* As3B2In2P (No. 8), (010) surface, film thickness 5.6 Å: GGA-PBEsol ionisation energy 5.01 eV
* Hf2S5SeTi (No. 8), nanosheet, 3 layers thick: HISS ionisation energy 6.86 eV
* dipotassium hexabromoosmate (No. 12), (001) surface, film thickness 17.8 Å: HSE06 hybrid DFT ionisation energy 5.95 eV
* HfN2OZr (No. 107), (100) surface, film thickness 8.0 Å: GGA-PBEsol ionisation energy 4.80 eV
* orthorhombic barium vanadium trisulfide, (110) surface, film thickness 17.2 Å: HSE06 hybrid DFT (remark: doubtful) ionisation energy 4.39 eV
* potassium copper niobium selenide K2CuNbSe4 (No. 70), (010) surface, film thickness 10.0 Å: GGA-PBEsol ionisation energy 4.64 eV
* Ba4Br5Sb (No. 12), (110) surface, film thickness 4.7 Å: GGA-PBEsol ionisation energy 3.84 eV
* zirconium tin selenide ZrSn2Se6 (No. 148), nanosheet, 2 layers thick: BEEF-vdW ionisation energy 6.37 eV
* H2S2SeTh2 (No. 166), nanosheet, 2 layers thick: rVV10 ionisation energy 7.23 eV
* Br2IK (No. 166), (10-10) surface, film thickness 9.1 Å: HSE06 hybrid DFT ionisation energy 6.73 eV
* ScAlCl6 (R3), sheet, 2 layers: rev-vdW-DF2 ionisation energy 8.13 eV
* lead selenide Pb6Se5 (No. 12), (010) surface, film thickness 6.3 Å: r2SCAN meta-GGA ionisation energy 4.91 eV
* ordered Zr0.5Ti0.5O2, thin film exposing the (110) face, thickness ≈ 7 Å, indexed as {100} in the underlying tetragonal cell, S substituted for the outermost O: HSE06 hybrid DFT ionisation energy 7.52 eV
* FH4K5 (No. 71), (100) surface, film thickness 5.9 Å: HSE06 hybrid DFT ionisation energy 4.08 eV
* ordered In0.5Ga0.5S (No. 8), nanosheet, 1 ML: mBEEF (remark: doubtful) ionisation energy 6.02 eV
* ordered W0.2Mo0.8Se2 (No. 8), nanosheet, 1 ML: r²SCAN+SOC ionisation energy 5.37 eV
* wurtzite BP (P63mc), (10-10) surface, 11.0 Å film: HSE06@PBE ionisation energy 5.41 eV
* caesium hydride (No. 194), (10-10) surface, film thickness 7.4 Å: r2SCAN meta-GGA ionisation energy 2.37 eV
* As2B4PSb (No. 160), (11-20) surface, film thickness 6.8 Å: r²SCAN+rVV10 ionisation energy 5.36 eV
* distorted perovskite strontium hafnium sulfide, (100) surface, film thickness 14.1 Å: r²SCAN+D3(BJ)+SOC ionisation energy 6.31 eV
* ordered Mg0.2Zn0.8O (No. 71), (010) surface, film thickness 8.5 Å: HISS ionisation energy 6.30 eV
* nickel disulphide (No. 14), nanosheet, 1 ML: rVV10 ionisation energy 5.43 eV
* CdS (Pmmn), (010) surface, 12.7 Å film: DFT-LDA ionisation energy 6.09 eV [experiment: CdS (P63mc): ionisation energy = 7.26 eV (photoemission)]
* Al6P5Sb (No. 5), (100) surface, film thickness 17.7 Å: WC ionisation energy 5.21 eV